Crystal  Symmetry  Case  Method  Mean atomic volume [A^3/atom]  experiment
tetragonal CdZn₂BeSe₄  P4̄2m  -  GGA-PBEsol  22  -
stannite CdCu₂SiTe₄  I4̄2m  -  LDA  27  -
monoclinic Nb₂CaO₆  C2/m  under biaxial strain of +0.5% in the (001) plane  vdW-DF  15  unstrained Nb2CaO6 (Pbcn): volume = 12.41 Å³/atom (diffraction)
hexagonal TiZr  P6̄m2  3/3 superlattice  PET-OMat-S (machine-learned potential)  20  -